Computed values

## MnPd<sub>15</sub>AsS<sub>15</sub> (space group P1)
r2SCAN meta-GGA results
remark: the magnetic order is undecided
magnetic moment per atom: 0.13 μB/atom

## CsSc12As6Te9 (space group P-62m)
r2SCAN+rVV10 results
magnetic moment per atom: 0.00 μB/atom

## barium gallium carbide (Ba<sub>11</sub>Ga<sub>9</sub>C<sub>60</sub>) (space group Cm)
r2SCAN+rVV10 results
volume per atom: 13.6 A^3/atom

## lithium magnesium oxide (Li<sub>4</sub>MgO<sub>3</sub>) (space group Pbcn), (100) facet
r2SCAN meta-GGA results
remark: on (100), nearest to Li and O
ΔE‡_diss from H<sub>2</sub>(g) (r²SCAN): 0.13 eV
r²SCAN transition state energy for dissociative chemisorption of H<sub>2</sub>: 0.13 eV

## calcium scandium aluminum oxide (Ca<sub>2</sub>ScAlO<sub>5</sub>) (space group Pnma), (001) facet
r2SCAN meta-GGA results
IP: 6.13 eV

## Hg<sub>3</sub>GaAsTeF<sub>4</sub> (space group P3m1)
r2SCAN+rVV10 results
heat of formation: -1.47 eV atom⁻¹

## ordered Sn<sub>0.1</sub>Ge<sub>0.1</sub>Si<sub>0.8</sub> (space group I-4)
r2SCAN+rVV10 results
heat of formation: 0.04 eV atom⁻¹

## CsTlMgSnO4 (space group P21)
HSE06 hybrid DFT results
volume per atom: 19.7 A^3/atom

## MgPd<sub>2</sub>Al intermetallic (space group Fm-3m), (331) facet
r2SCAN meta-GGA results
surface energy σ: 1.39 J/m2

## La7C36O6 (space group P-31m)
r2SCAN+rVV10 results
heat of formation: -0.80 eV atom⁻¹

## indium aluminum oxide (InAlO<sub>3</sub>) (space group R3c), (0001) facet
r2SCAN meta-GGA results
remark: may be polar
surface energy σ: 1.69 J/m2

## Zr2O (space group P-3m1), (01-11) surface
r2SCAN meta-GGA results
surface energy σ: 1.61 J/m2

## LuAsO<sub>4</sub> (space group I4<sub>1</sub>/a)
r2SCAN meta-GGA results
bulk modulus: 170 GPa

## Cu5Al5GeO12 (space group P2/m)
r2SCAN+U+rVV10 results
theoretical band-gap energy: 2.41 eV

## lithium barium magnesium silicide (Li<sub>2</sub>BaMg<sub>2</sub>Si<sub>2</sub>) (space group R-3m)
r2SCAN+rVV10 results
volume per atom: 22.3 A^3/atom
experiment: volume = 22.52 Å³/atom (293 K, diffraction)

## ScSbSe<sub>3</sub> (space group R3m)
HSE06 hybrid DFT results
theoretical band-gap energy: 1.24 eV